Crystal  Space group  System  Functional  Remark  Result  observed
cubic Co-V compound CoV  Pm-3m  under uniaxial strain of +0.5% in the [110] direction  OFR2  -  DOS within ~0.2 eV of E$_F$ 0.715 states/eV per atom; average band velocity magnitude at E$_F$ 2.816 10⁵ m/s; degree of spin polarisation around E$_F$ 71.60 %; largest local spin magnetic moment μ$_{spin}$ 1.304 Bohr magnetons; strain energy 0.179 meV atom⁻¹; uniaxial normal stress (compression negative) 1.239 GPa  -
monoclinic ordered Al$_{0.5}$In$_{0.5}$B$_4$P$_3$Sb$_2$  Pm  under uniaxial strain of -2% in the [010] direction  HSE06 hybrid DFT  -  unit-cell parameter a 6.179 Å; cell parameter along the b axis 3.483 Å; c 14.99 Å; density 4.684 g/cc; mean NN distance 2.060 Å; distance from antimony to the closest atom in its first coordination shell 2.184 Å  -
orthorhombic strontium tantalum nitride Sr$_3$TaN$_3$  Cmcm  -  HSE06 hybrid DFT  -  ΔE$_f$ -0.97 eV/atom  -
C11b AlCr$_2$  -  under uniaxial strain of +1% in the [100] direction  r2SCAN meta-GGA  -  c 8.608 Å; density 5.843 g/cc; mean NN distance 2.448 Å; distance from chromium to the closest atom in its first coordination shell 2.363 Å; largest Cr–ligand distance in the first coordination shell 2.363 Å; mean lateral strain ε$_{lat}$ -0.267 %  unstrained AlCr2 (I4/mmm): a = 3.004, c = 8.646 Å (298 K), density = 5.633 g/cm³ (X-ray)
Mn2Fe2Pt4Ni5  Cm  -  r2SCAN meta-GGA  -  ΔE$_f$ -0.28 eV/atom  -
trigonal Re$_2$NbSe$_2$Te$_4$  P3m1  -  DFT (PBEsol)  doubtful: it includes the strain energy of another functional's geometry  ΔE$_f$ -0.06 eV/atom  -
tetragonal Al$_3$B$_2$P$_5$  I-4m2  lattice parameters set to Al$_3$B$_2$As$_5$ values  r2SCAN meta-GGA  -  reciprocal of the direction-averaged inverse hole effective mass 0.362 m_0  -
Ba5Hg  C2/m  -  r2SCAN+D3(BJ)  -  V/N 53.3 Å³/atom  -
tetragonal copper tin antimonide CuSnSb$_2$  I-42d  -  DFT (PBEsol)  -  density 6.088 g/cc; mean NN distance 2.588 Å; unit-cell parameter a 6.147 Å; c 12.29 Å; mean Cu-site bond distance (CN = 4) 2.504 Å  -
hexagonal Sc-Co-Fe compound Sc$_2$Co$_3$Fe  P6$_3$/mmc  -  SevenNet-l3i5 (machine-learned potential)  -  elastic tensor component C$_{44}$ 28.74 GPa; ν$_{VRH}$ 0.358; isotropic aggregate V$_P$ 5.074 km s⁻¹; S-wave velocity of the polycrystalline material 2.385 km s⁻¹; Θ$_D$ (elastic) 334.3 K  -
monoclinic Re$_3$W$_2$S$_6$Se$_4$  Cm  8 GPa  rev-vdW-DF2  -  V/N 16.9 Å³/atom  -
orthorhombic zirconium nickel silicide ZrNiSi$_3$  Cmmm  -  BEEF-vdW  -  V/N 15.1 Å³/atom  -
trigonal vanadium niobium platinum sulfide VNb$_2$Pt$_2$S$_{10}$  P-3m1  -  rev-vdW-DF2  -  V/N 18.9 Å³/atom  -
PdHF6  C2/m  +1.5% biaxial strain in the (001) plane  SG4  doubtful: the average over energy may be far from the value at the Fermi level itself, and can even change the other way  DOS within ~0.2 eV of E$_F$ 0.765 states/eV per atom  -
tetragonal ordered CoGa$_{0.8}$Al$_{0.2}$  P4/mmm  -  HSE06 hybrid DFT  doubtful: the average over energy may be far from the value at the Fermi level itself, and can even change the other way  DOS within ~0.2 eV of E$_F$ 0.266 states/eV per atom  -
trigonal ordered Mg$_{0.5}$Zn$_{0.5}$O  P3m1  under uniaxial strain of -3% in the [11-20] direction  HSE06 hybrid DFT  -  calculated direct band gap 3.454 eV  Mg0.5Zn0.5O (alloy, P63mc): band gap = 4.5 eV (film)
Ir7Al  I4/mmm  on the lattice of Ni7Al  HSE12  -  DOS within ~0.2 eV of E$_F$ 0.357 states/eV per atom  -
tetragonal Ag$_5$SbO$_4$S  P4/nmm  -  SevenNet-l3i5 (machine-learned potential)  -  ΔE$_f$ -0.42 eV/atom  -
triclinic Mo$_2$Ag$_2$O$_7$  -  +2% equibiaxial strain in (100)  HSE06 hybrid DFT  -  calculated energy band gap 3.49 eV  unstrained Mo2Ag2O7 (P-1): band gap = 2.63 eV (diffuse reflectance)
monoclinic rubidium indium phosphide RbInP  C2/m  -  DFT (PBEsol)  doubtful  ε(0) 15.2  -
Nb2O5  P-1  -  rev-vdW-DF2  -  calculated energy band gap 2.79 eV  Nb2O5 (phase not stated): band gap = 3.4 eV (approximate)
tetragonal Zr-Pt-In-Ga compound Zr$_4$PtIn$_2$Ga  I4/mmm  -  r2SCAN meta-GGA  -  unit-cell parameter a 4.380 Å; c 33.65 Å; density 8.840 g/cc; mean NN distance 2.995 Å  -
GdLu5N6  C2/m  -  SevenNet-l3i5 (machine-learned potential)  -  ΔE$_f$ -1.85 eV/atom  -
tetragonal Ti-Co-Ag compound Ti$_4$CoAg$_3$  P4/mmm  -  DFT (PBEsol)  doubtful: it relaxed to a cell whose proportions differ from the given one's by over 8%; without LO-TO splitting  maximum zone-center phonon frequency (no LO-TO splitting) 257 cm-1  -